First-principles data

MnAu$_{5}$ (P$\bar{6}$2m), at p = 6 GPa | HSE06 | calculated band gap: 0.0 eV
NbW (Fd$\bar{3}$m), -2% axial strain in the [001] direction | rSCAN | calculated band gap: 0.0 eV
BaZn2O3 (Immm) | HSE06 | calculated band gap: 3.1 eV
Hf$_{2}$CSb (R$\bar{3}$m) | WC | calculated band gap: 0.0 eV
SrAuBi (P$\bar{6}$m2) | HSE06 | calculated band gap: 0.0 eV
Mg$_{3}$Hg$_{2}$Te$_{5}$ (R3m), at p = 1 GPa | HSE06 | calculated band gap: 1.3 eV
K$_{2}$LuInO$_{4}$ (P2/m) | r2SCAN | calculated band gap: 3.0 eV
Rb$_{3}$Sc$_{3}$Te$_{4}$Se$_{2}$ (C2/m) | DD-r²SCANH | calculated band gap: 2.2 eV
Ca2FeO3 (P-3m1) | HSE06 | calculated band gap: 3.1 eV
Ta$_{2}$Ti$_{2}$Ir$_{3}$Rh (Fmmm) | HLE17 | calculated band gap: 0.0 eV
LiCd$_{2}$GaS$_{4}$ (I$\bar{4}$2m) | AM05 | calculated band gap: 2.1 eV
Tl$_{2}$HSBr (P2$_{1}$/m) | HSE06 | calculated band gap: 2.4 eV
Au$_{2}$AlBSe$_{4}$ (I$\bar{4}$) | HSE06 | calculated band gap: 1.3 eV
Li$_{2}$BiSbS$_{4}$ (P2/m) | r²SCAN+D3(BJ) | calculated band gap: 1.4 eV
BaMgTl$_{2}$Cl$_{6}$ (R$\bar{3}$) | r2SCAN | calculated band gap: 4.6 eV
Lu$_{2}$BiSbO$_{6}$ (R3), -1% (0001) biaxial strain | SCAN0 | calculated band gap: 4.9 eV
MgZn3S4 (Amm2) | HSE06 | calculated band gap: 3.5 eV [experiment: Zn0.75Mg0.25S (alloy, P63mc): band gap = 3.95 eV (film, 300 K, optical transmission)]
GaAl2As3 (I-4m2), on the lattice of GaAl2P3 | GLLB-SC | calculated band gap: 2.1 eV
Lu2Zn2Al4SiGe (Amm2) | rev-vdW-DF2 (remark: doubtful: the cell isn't fully relaxed) | calculated band gap: 0.0 eV
K3Zn2F7 (I4/mmm), +2.4% biaxial strain in the (100) plane | r²SCAN+D3(BJ) | calculated band gap: 4.8 eV
BaCu$_{3}$O$_{4}$ (Cmmm), (010) plane strained biaxially by +3%, remaining dimensions unchanged | HSE06 (remark: doubtful) | calculated band gap: 2.6 eV
InGa$_{3}$As$_{2}$Sb$_{2}$ (R3m), +1.5% (11$\bar{2}$0) biaxial strain | HSE06 | calculated band gap: 0.0 eV
AlGa$_{3}$SiO$_{8}$ (Cm) | HSEsol | calculated band gap: 4.9 eV
In$_{4}$P$_{3}$Sb (Pmm2), at the lattice parameters of In$_{4}$As$_{3}$Sb | MS-PBEl | calculated band gap: 0.0 eV